Simulation summary

A (010) slab of Ca₂AgCu₂ (space group #15) (11.1 Å film) was studied in HISS, where its calculated band gap equals 0.0 eV. Ag₃ScAl₂O₆ (space group #12) was studied in DFT-HSE06, where its calculated band gap equals 2.9 eV. A (101̄0) slab of La₂Rh₃Zn (space group #194) (9.6 Å film) was studied in DFT-HSE06, where its calculated band gap equals 0.0 eV. A (100) slab of Rh₃GeBi₂ (space group #36) (11.6 Å film) was studied in DFT-HSE06, where its calculated band gap equals 0.0 eV. Within DFT-r2SCAN, chromium disilicide (CrSi₂) (space group #70) (remark: doubtful: the gap is so narrow that the bands may be crossed or inverted) is found to have a calculated band gap of 0.1 eV. Experiment gives CrSi2 (P6222) a band gap of 0.35 eV. Y6Ga2Al (space group P-62m) was studied in DFT-HSE06, where its calculated band gap equals 0.0 eV. Within vdW-DF2, RuSn₈ (space group #189) is found to have a calculated band gap of 0.0 eV. Within DFT-HSE06, a (010) slab of CrPdAs (space group #62) (7.5 Å film) is found to have a calculated band gap of 0.0 eV. The (100) surface of BaCrS2 (space group P4/nmm) (11.4 Å film) was studied in DFT-r2SCAN, where its calculated band gap equals 0.0 eV. Within HSEsol, a (010) slab of Ca₂ZrO₄ (space group #55) (9.8 Å film) is found to have a calculated band gap of 4.8 eV. LaAgMoWO₈ (space group #82) was studied in LMBJ, where its calculated band gap equals 2.5 eV. Within DFT-PBEsol, Ti₄NiGaN₂ (space group #187) is found to have a calculated band gap of 0.0 eV. Within DFT-HSE06, Ba₂Cu₂CoO₂Se₂ (space group #139) (remark: doubtful) is found to have a calculated band gap of 0.9 eV. Within DFT (LDA), Ruddlesden-Popper Ba2SnO4 (space group I4/mmm) is found to have a calculated band gap of 2.6 eV. Within HSEsol, a (100) slab of SnPtO₄ (space group #65) (9.8 Å film) is found to have a calculated band gap of 0.5 eV. VRh₈ (space group #139) was studied in DFT-HSE06, where its calculated band gap equals 0.0 eV. A (112̄0) slab of ordered Cd₀.₈Zn₀.₂S (space group #160) (4.0 Å film) was studied in DFT-HSE06, where its calculated band gap equals 3.2 eV. A (001) slab of CuCo₂As₂O₈ (space group #2) (6.2 Å film) was studied in HISS, where its calculated band gap equals 4.1 eV. Within DFT-HSE06, the (001) surface of CaSnF6 (space group Fm-3m) (8.4 Å film) is found to have a calculated band gap of 7.6 eV. Within DFT-HSE06, a (0001) film of Ni₂Sn₃ (about 12 Å thick, with Al for the outermost Sn) is found to have a calculated band gap of 0.0 eV. Within DFT-HSE06, a (101) film of Sc3PdGa2 (about 9 Å thick ({310} on the underlying cubic axes), with In for the outermost Ga) is found to have a calculated band gap of 0.0 eV. Within HSE12, the (010) surface of Sr2Bi2O2Se3 (space group C2/m) (4.1 Å film) is found to have a calculated band gap of 3.4 eV. VS₃ (space group #2) was studied in rev-vdW-DF2 (remark: doubtful: the gap is so narrow that the bands may be crossed or inverted), where its calculated band gap equals 0.0 eV. A sheet of MnCoO4 (space group C2/m) (3 layers) was studied in HISS, where its calculated band gap equals 3.2 eV.